formula	space group	case	method	remark	atomic volume [Å³/atom]	observed
Rh3Zn2Bi	P-3m1	-	PBEsol	-	15.1	-
Ca2Ag7AuP4	Pm	-	r2SCAN	-	18.7	-
Ga₈P₄As₃Sb	P3m1	+2% uniaxial strain along [11-20]	PET-OMAD-S (machine-learned potential)	-	22.2	-
Mn₅Ge (manganese germanide)	R32	-	r2SCAN	not the ground state; doubtful	14.6	-
Sr6TeS4Se	C2/m	-	PET-OMat-S (machine-learned potential)	-	30.1	-
C15 LaNi2	Fd-3m	-	PBEsol	-	15.8	volume 16.80 Å³/atom (diffraction)
Eu2SnSeTe2	Immm	-	PBEsol	-	30.7	-
ZrO2	P42/nmc	-	PBEsol	-	11.1	volume 11.16 Å³/atom (diffraction)
K₂TeI₆	R3̄	-	LDA	-	38.7	-
Ti5Se4	I4/m	-	PET-OMat-S (machine-learned potential)	-	18.4	-
intermetallic La₃RhAl₃Sn₂	P6̄2m	-	r2SCAN	-	24.8	-
Zr₄GaCdC₂ (zirconium gallium cadmium carbide)	P6̄m2	-	PBEsol	-	17.2	-
intermetallic Mn₂Co₃Al	Cmmm	+0.5% uniaxial strain along [001]	PET-OMat-S (machine-learned potential)	-	11.5	-
GaIn₇Se₅S₃	P3m1	at 3 GPa	r2SCAN+D3(BJ)	-	25.6	-
Zr₃TiS₈ (zirconium titanium sulfide)	R3̄m	at 1 GPa	rev-vdW-DF2	-	21.5	-
bcc Fe	Im3̄m	+1% biaxial strain in the (110) plane	LDA	-	10.6	unstrained Fe (Im-3m): volume 11.78 Å³/atom (diffraction)